Compound	Space group	Method	Mean atomic volume [A^3/atom]	measured
AlNbO4	P6422	PBE	19.7	-
Cu2TlSb2 (copper thallium antimonide)	#139	r2SCAN+rVV10	22.4	-
K2Ag4Cr3O12	P1	r2SCAN+U	15.3	-
HfIr3B2 (hafnium iridium boride)	#191	r2SCAN	12.8	-
YB3O6	#1	r2SCAN	8.4	-
rock-salt KH	-	r2SCAN+rVV10	22.2	volume 23.15 Å³/atom (diffraction)
Ba2NiFeO6 (barium nickel iron oxide)	#123	r2SCAN	12.1	-
LuSc3O6 (lutetium scandium oxide)	#15	PBE	13.3	-